First-principles data

Calculations on Cs$_2$AuCdI (space group P4/nmm) (2 GPa) with r2SCAN yield an electronic density of states near the Fermi level (within about 0.2 eV) of 0.250 states/eV per atom.
With LAK, we obtain for TaMo$_2$SiC$_4$ (space group P3m1) an electronic density of states near the Fermi level (within about 0.2 eV) of 0.122 states/eV per atom.
With PBEsol, we obtain for MgTiZnGa (space group Pmmm) an electronic density of states near the Fermi level (within about 0.2 eV) of 0.453 states/eV per atom, a Fermi-surface average of v$_F$ of 4.359 10⁵ m/s, a modulus of rigidity (Hill average) of 62.20 GPa, a VRH Young's modulus of 152.8 GPa, a direction-averaged ω$_p$ of 4.180 eV and a product of resistivity and electron mean free path, averaged over directions of 14.98 10⁻¹⁶ Ω m².
With HSE06, we obtain for BaAgIn$_2$ (space group R3m) an electronic density of states near the Fermi level (within about 0.2 eV) of 0.420 states/eV per atom and a Fermi-surface average of v$_F$ of 6.731 10⁵ m/s.
Calculations on ZrCu2Ge (space group Fm-3m) with WC yield an electronic density of states near the Fermi level (within about 0.2 eV) of 0.384 states/eV per atom and a Fermi-surface average of v$_F$ of 5.353 10⁵ m/s.
With HSE12s+SOC, we obtain for VGe2 (space group I4/mmm) (+5.4% shear strain between [001] and [110]) an electronic density of states near the Fermi level (within about 0.2 eV) of 0.328 states/eV per atom, a Fermi-surface average of v$_F$ of 6.247 10⁵ m/s, a total energy per atom referenced to zero strain of 20.86 meV/atom and a shearing stress (τ) of 8.822 GPa.
Calculations on Tb2B (space group R-3m) with r2SCAN yield an electronic density of states near the Fermi level (within about 0.2 eV) of 1.520 states/eV per atom, a Fermi-surface average of v$_F$ of 1.541 10⁵ m/s, a near-E$_F$ spin polarization of -26.63 % and a max. atomic spin moment m$_s$ of 6.036 Bohr magnetons.
Calculations on D03 Fe$_3$Ge (+2% (110) biaxial strain) with WC yield an electronic density of states near the Fermi level (within about 0.2 eV) of 0.884 states/eV per atom, a Fermi-surface average of v$_F$ of 2.982 10⁵ m/s, a near-E$_F$ spin polarization of -21.27 % and a max. atomic spin moment m$_s$ of 2.561 Bohr magnetons. Experiment gives unstrained Fe3Ge (Pm-3m) an ordered moment of 2.2 μB (for Fe, by magnetisation measurements).